Computed values

PBE+D3 predicts that cubic perovskite LAO (-2% uniaxial strain parallel to [001]) has a volume of 10.9 A^3/atom. Measurements on unstrained LaAlO3 (Pm-3m) find a volume of 11.11 Å³/atom (diffraction).
DFT-r2SCAN gives tetragonal LaPdAl<sub>3</sub> (I4mm) a volume of 20.4 A^3/atom.
DFT (LDA) gives rhombohedral Al<sub>2</sub>NP (R3m) (-2.4% biaxial strain parallel to (0001)) a volume of 14.2 A^3/atom.
DFT-PBE predicts that tetragonal Zr<sub>2</sub>CN (P4/mmm) (+1.5% uniaxial strain parallel to [001]) has a volume of 12.7 A^3/atom.
DFT (LDA) gives monoclinic Hf<sub>2</sub>ZrTiN<sub>4</sub> (Cm) (+3% biaxial strain parallel to (001)) a volume of 11.2 A^3/atom.
PBE+D3(BJ) gives trigonal Ba<sub>2</sub>OSe (P3m1) a volume of 35.3 A^3/atom.
rigid-ion Morse (force field) gives cubic Mg<sub>4</sub>SnSiO<sub>8</sub> (F-43m) a volume of 10.8 A^3/atom.
PET-OMat-S (machine-learned potential) predicts that beta-NaFeO2-type magnesium silicon nitride (-1.2% biaxial strain parallel to (010)) has a volume of 10.7 A^3/atom.